1. ordered Ga0.5Al0.5Sb in R3m, ε_biax = +1% in the (0001) plane: PET-MAD-S 1.6 (machine-learned potential) (remark: without LO-TO splitting) highest phonon wavenumber at q = 0 (without LO–TO splitting) 316 1/cm
2. Pt3Co6TaTi2 in Pmm2: PET-OMat-S (machine-learned potential) (remark: without LO-TO splitting) highest phonon wavenumber at q = 0 (without LO–TO splitting) 281 1/cm
3. hexagonal close-packed Ag, ε_biax = -1.2% in the (10-10) plane: SCC-DFTB (tight binding) (remark: without LO-TO splitting) highest phonon wavenumber at q = 0 (without LO–TO splitting) 105 1/cm
4. AlScSe3 in P63/mmc: SevenNet-l3i5 (machine-learned potential) (remark: without LO-TO splitting) highest phonon wavenumber at q = 0 (without LO–TO splitting) 339 1/cm
5. Al2Mo in I4/mmm: MACE-MPA-0 (machine-learned potential) (remark: without LO-TO splitting) highest phonon wavenumber at q = 0 (without LO–TO splitting) 263 1/cm
6. ReTcB4 in C2/m: MACE-MPA-0 (machine-learned potential) (remark: without LO-TO splitting) highest phonon wavenumber at q = 0 (without LO–TO splitting) 662 1/cm
7. RbH8InN4 in P4/n: SevenNet-l3i5+D3(BJ) (machine-learned potential) (remark: without LO-TO splitting) highest phonon wavenumber at q = 0 (without LO–TO splitting) 3479 1/cm
8. hexagonal CdSe: DFT-PBEsol (remark: without LO-TO splitting) highest phonon wavenumber at q = 0 (without LO–TO splitting) 186 1/cm
9. B2 TiPt in Pm-3m, at 9 GPa: DFT-PBE (remark: without LO-TO splitting) highest phonon wavenumber at q = 0 (without LO–TO splitting) 164 1/cm
10. ScSbSeTe2, isolated sheet, ε_biax = +4% in plane: DFT (LDA) (remark: without LO-TO splitting) highest phonon wavenumber at q = 0 (without LO–TO splitting) 234 1/cm
11. LuLiO2 in R-3m: PET-MAD-S 1.6+D3(BJ) (machine-learned potential) (remark: without LO-TO splitting) highest phonon wavenumber at q = 0 (without LO–TO splitting) 511 1/cm
12. MoTiHfN3 in P3m1: PET-OMAD-S (machine-learned potential) (remark: without LO-TO splitting) highest phonon wavenumber at q = 0 (without LO–TO splitting) 586 1/cm
13. Ga2AsBr in R3m, ε_biax = -1% in the (0001) plane: rev-vdW-DF2 (remark: without LO-TO splitting) highest phonon wavenumber at q = 0 (without LO–TO splitting) 273 1/cm
14. Pt3Au in Pm-3m, on the lattice of Ni3Au: DFT-PBEsol (remark: without LO-TO splitting) highest phonon wavenumber at q = 0 (without LO–TO splitting) 323 1/cm
15. lonsdaleite Si, ε_biax = +1% in the (10-10) plane: DFT (LDA) (remark: without LO-TO splitting) highest phonon wavenumber at q = 0 (without LO–TO splitting) 509 1/cm; vs lab value: unstrained Si (4-layer polytype, P63/mmc): highest zone-centre phonon 516 cm⁻¹ (powder, Raman at room temperature)
16. ScTe in Fm-3m: LDA+SOC (remark: without LO-TO splitting) highest phonon wavenumber at q = 0 (without LO–TO splitting) 220 1/cm